Simulation summary

crystal & symmetry & system & theory & remark & result & lab value \\
\hline
HgTb$_5$Se$_4$ & I4/m, tetragonal & - & r2SCAN+rVV10 & - & density 8.82 g/cm³; E$_{hull}$ (compound itself excluded from the hull) -31 meV atom⁻¹; density of states at the Fermi level 0.32 per eV per atom & - \\
SnIn$_2$Te & P4/nmm, tetragonal & - & HSE06 & - & calculated bandgap 0.00 eV & - \\
ZnBe2Te3 & Imm2 & - & r2SCAN+rVV10 & - & V/N 24.2 Å^3/atom & - \\
WSi (201) & P2$_1$3, cubic & - & r²SCAN & - & WF 4.64 eV & - \\
ordered CdTe$_{0.75}$S$_{0.25}$ & Pmm2, orthorhombic & - & r2SCAN+rVV10 & - & K$_0$ 46 GPa & - \\
fcc silver & - & - & r²SCAN & - & rigidity modulus 29 GPa; elastic modulus 80 GPa & shear modulus = 30.3 GPa (293 K, isotropic aggregate), Young's modulus = 76 GPa (fcc, annealed) \\
OsNb8Mo3O32 & P1 & - & r²SCAN & - & enthalpy of formation -2.47 eV atom⁻¹ & - \\
AlNi$_2$Si & P2$_1$, monoclinic & - & r²SCAN & - & density 6.25 g/cm³; E$_{hull}$ (compound itself excluded from the hull) 12 meV atom⁻¹; cohesive energy E$_c$ 4.96 eV atom⁻¹; density of states at the Fermi level 0.36 per eV per atom & - \\
LiTeBr$_4$ (010) & P$\bar{1}$, triclinic & - & r2SCAN+rVV10 & - & E$_{surf}$ 0.19 J/m² & - \\
ScLu$_{15}$O$_{16}$Se$_8$ & Cm, monoclinic & - & r2SCANh & - & V/N 16.1 Å^3/atom & - \\
InAl3As4 & P-43m & Cu on Al's site & the study of a defect (r2SCAN, along one configuration coordinate) & - & full width at half height of the defect luminescence band at 300 K 0.22 eV; HR factor of the defect 5.8 & - \\
GaNi$_2$Y$_2$ & Immm, orthorhombic & - & r²SCAN & - & ΔE for the lowest-energy site swap of two unlike atoms 0.80 eV & - \\
In$_{24}$Sc$_7$SbS$_{48}$ & R3, rhombohedral & - & r2SCANh & - & enthalpy of formation -1.05 eV atom⁻¹ & - \\
Ni$_2$CaP$_2$ (116) & I4/mmm, tetragonal & nonmagnetic calculation & r²SCAN & - & E$_{surf}$ 1.07 J/m² & - \\
V$_3$TiO$_9$ & P2$_1$/c, monoclinic & - & r2SCAN+U & - & rigidity modulus 44 GPa; elastic modulus 107 GPa & - \\
Ni$_4$Mg$_2$C (311) & Fd$\bar{3}$m, cubic & nonmagnetic calculation & r²SCAN & perhaps lowered by a distortion & E$_{surf}$ 0.65 J/m² & - \\
BiZrY & I4/mmm, tetragonal & - & r2SCAN+rVV10 & - & enthalpy of formation -0.71 eV atom⁻¹ & - \\
ordered TiGe$_{1.5}$Si$_{0.5}$ & Pmma, orthorhombic & - & PBEsol & - & enthalpy of formation -0.54 eV atom⁻¹ & - \\
Zr$_3$Te$_2$S$_4$ (0001) & P3m1, trigonal & - & r²SCAN & - & E$_{surf}$ 0.04 J/m² & - \\
Ta2Te3 & C2/m & - & r2SCAN+D3 & - & V/N 26.3 Å^3/atom & volume = 25.83 Å³/atom (diffraction) \\
Sc$_4$Ba$_3$O$_9$ & R$\bar{3}$, rhombohedral & - & HSE06 & - & calculated bandgap 5.09 eV & - \\
paranatrolite (Na$_2$Al$_2$Si$_3$O$_{10}$·3H$_2$O) & - & - & GW (G0W0@r2SCAN) & - & calculated bandgap 8.37 eV & - \\
BaIn2Se4 & Fddd & Ti on In's site & the study of a defect (r2SCAN+rVV10, against HSE06's band edges) & - & ΔE$_f$ of the defect at midgap under optimal growth conditions for its formation 0.42 eV & - \\
Bi$_3$Te$_2$S & P$\bar{3}$m1, trigonal & lead atom occupying a bismuth lattice site & a hydrogen-like model (on r2SCAN+rVV10's band mass) & a hydrogen-like estimate & defect acceptor charge transition level (CTL) relative to E$_V$ from the HSE06 hybrid functional 0.00 eV; HSE06 depth of the defect's deepest level from the nearer band edge 0.00 eV & - \\
NbV2 & Fd-3m & - & r²SCAN & - & density 7.15 g/cm³; E$_{hull}$ (compound itself excluded from the hull) 14 meV atom⁻¹; cohesive energy E$_c$ 5.31 eV atom⁻¹; density of states at the Fermi level 1.80 per eV per atom & - \\
HgAg$_2$GeTeS$_3$ (010) & Cm, monoclinic & - & the study of adsorption in HSE06 (starting from r2SCAN+rVV10's structures) & - & adsorption energy E$_{ads}$ of CO calculated with the HSE06 hybrid functional -0.23 eV & - \\
TiMnSe$_4$ & P2/m, monoclinic & - & r2SCAN+U+rVV10 & - & interlayer sliding barrier 2.26 meV/Å^2; energy barrier for interlayer sliding at the more resistant gap if two exist 2.26 meV/Å^2 & - \\
ordered ZnTe$_{0.25}$S$_{0.75}$ (100) & P$\bar{4}$3m, cubic & - & r²SCAN & - & E$_{surf}$ 0.57 J/m² & - \\
W$_5$Li$_7$O$_{16}$ & P1, triclinic & - & r2SCAN+U & - & enthalpy of formation -2.19 eV atom⁻¹ & - \\
IrNi$_3$Sc$_4$ & Im$\bar{3}$m, cubic & - & r²SCAN & - & enthalpy of formation -0.64 eV atom⁻¹ & - \\
B2 NiGa & Pm-3m & - & LDA & - & density 9.30 g/cm³; E$_{hull}$ (compound itself excluded from the hull) 39 meV atom⁻¹; density of states at the Fermi level 0.40 per eV per atom & - \\
LaMg4In2 & Pnnm & interstitial H & r²SCAN & - & binding energy E$_b$ of one inserted H atom 0.11 eV; volume occupied by a single inserted H atom 1.9 Å³ & - \\